DFT results

According to DFT (PBEsol), the (100) surface plane of tetragonal indium bismuthide (P4/nmm) (9.9 Å film) has a work function of 4.03 eV.
According to DFT (PBE), the W_Hf defect in hexagonal HfTa2NbN4 (P-6m2) (1 in 4) (remark: doubtful: it includes the strain energy of another functional's geometry) has a substitution energy of 3.03 eV.
According to HSE06@PBE, the (100) surface plane of orthorhombic ordered Ge0.25Si0.75 (Pmn21) (7.8 Å film, hydrogen-capped) has an ionization potential of 5.01 eV.
According to DFT (PBEsol), the Cu_Co defect in tetragonal CaCo2As2 (I4/mmm) (10% Cu) has a density of states within about 0.4 eV of the Fermi level of 0.662 states/eV per atom, a spin polarisation near the Fermi level of -0.82 %, a net spin moment of the cell of 5.36 μB and a largest spin moment on one atom of 0.610 μB.
According to PET-OMAD-S (machine-learned potential), the (100) surface plane of monoclinic ordered Sc0.6Al0.4N (C2/m) (17.6 Å film) has a surface energy of 2.98 J/m2.
According to DFT (PBEsol), hexagonal BaLaAl2Si2 (P6/mmm) has a lattice constant a of 4.349 Å and a lattice constant c of 18.41 Å.
At the DFT (PBE) level, the neutral Vac_Hf defect in tetragonal ordered Hf0.5Zr0.5O2 (P-4m2) (24-atom cell) shows a mean outward shift of the defect site's first shell of neighbours of 0.112 Å and a largest shift of a host atom of 0.204 Å.
At the DFT (r2SCAN) level, rhombohedral FeNiC2O6 (R-3) (remark: doubtful: it includes the strain energy of another functional's geometry) shows an energy of mixing from FeCO3 and NiCO3 in the R-3c structure of -0.279 meV/atom.
According to rev-vdW-DF2, orthorhombic Cd5S2Se2Te (Imm2) (remark: doubtful: the gap is so narrow that the bands may be inverted) has a hole mass (harmonic mean over directions) of 0.135 m_e.
According to PBEsol+D3(BJ), the neutral Vac_N defect in willemite-II silicon nitride (I-43d) (28-atom cell) has a net spin moment of the cell of 1 μB and a largest spin moment on one atom of 0.192 μB.
According to DFT (PBE), monoclinic bismuth antimonide (P21/m) has a lattice constant a of 4.764 Å, a lattice constant b of 4.485 Å, a lattice constant c of 6.541 Å and a β of the conventional cell of 95.14 °.
At the PBE0@PBE level, 2H-SiC (P63mc) shows a theoretical band gap of 3.84 eV. In experiments on SiC (P63mc), the band gap is 3.33 eV (optical).
According to rSCAN, monoclinic NbTiO4 (Cm) (remark: doubtful) has a density of states within about 0.4 eV of the Fermi level of 0.377 states/eV per atom.
According to DFT (PBE), the (11-20) surface plane of trigonal Al2NP (P3m1) (8.7 Å film) has a mean distance to the nearest neighbour of 1.987 Å, a distance between the film's outermost nuclei of 8.066 Å and a shortest distance between two atoms of 1.811 Å.
According to HSE06@PBE, hexagonal RbNaBeF4 (P63) has a theoretical band gap of 8.42 eV.
At the rVV10 level, the (100) surface plane of orthorhombic ordered Sn0.25Si0.75 (Pmn21) (8.1 Å film, hydrogen-capped) (remark: doubtful: it includes the strain energy of another functional's geometry) shows a surface energy relative to the bulk and H2 molecules of 0.295 J/m².